First-principles data

crystal	space group	case	experiment	functional	remark	result
monoclinic O₂Zr	-	-	a = 5.148, b = 5.203, c = 5.316 Å (on the paper's own axes), density = 5.68 g/cm³ (α, monoclinic, 293 K)	DFT (PBEsol)	-	cell length a 5.116 Å; b-axis lattice constant 5.200 Å; cell parameter along the c axis 5.284 Å; mass per unit volume 5.905 g cm⁻³; average nearest-neighbor distance 2.078 Å; conventional unit cell angle β 99.59 degrees
CaTaO3	Pm-3m	-	-	DFT (PBEsol)	-	cell length a 3.988 Å; mass per unit volume 7.042 g cm⁻³; average nearest-neighbor distance 2.159 Å; Ca–neighbour distance averaged over the 12 closest atoms 2.820 Å
CdCsN₂Y	P222	-	-	DFT (PBE)	doubtful: it includes the strain energy of another functional's geometry	formation enthalpy -0.21 eV/atom
Ge₄Si₃Sn	P4̄3m	-	-	GFN1-xTB (tight binding)	-	polycrystalline shear modulus in the Voigt-Reuss-Hill approximation 31.85 GPa; Young's modulus E in the Hill approximation 83.67 GPa; mixing enthalpy with respect to F4̄3m SiGe and F4̄3m SnGe -25.62 meV atom⁻¹; Poisson's ratio (Voigt–Reuss–Hill average) 0.314; calculated Vickers hardness (empirical relation) 4.810 GPa; polycrystalline longitudinal elastic wave velocity vl 5.249 km s⁻¹
Ge₃SiSn₂	P3m1	-	-	PET-OMAD-S (machine-learned potential)	-	B0 56 GPa
Janus SSeSn	-	sheet, 2-layer slab	SSeSn (alloy, P-3m1): band gap = 1.59 eV (nanostructure, diffuse reflectance)	HSE06 hybrid DFT	-	computed energy gap 1.49 eV
Al₅As₆Ga (100)	C2/m	20.0 Å thick	-	r2SCAN meta-GGA	doubtful: it includes the strain energy of another functional's geometry	surface formation energy 0.62 J/m2
GeRh	-	(100) film, thickness ~9 Å, Sb replacing the outermost Ge atoms	-	r2SCAN meta-GGA	-	computed energy gap 0.00 eV
Au₂Sr (112̄0)	P6/mmm	9.6 Å thick	-	DFT (PBE)	-	near-Fermi-level density of states (DOS, window half-width ≈ 0.2 eV) 0.322 states/eV per atom
CdAs2	I4122	neutral As interstitial, 24-atom cell, As-rich	-	DFT (PBEsol)	-	E_f 1.59 eV
B1 InN (001)	-	11.6 Å thick	-	DFT (PBE)	doubtful: it includes the strain energy of another functional's geometry	surface formation energy 0.66 J/m2
CNb	P6₃/mmc	-	CNb (cubic, Fm-3m): density = 7.82 g/cm³ (298 K)	DFT (PBEsol)	-	cell length a 3.092 Å; cell parameter along the c axis 5.300 Å; mass per unit volume 7.942 g cm⁻³; average nearest-neighbor distance 2.223 Å; C–neighbour distance averaged over the 6 closest atoms 2.223 Å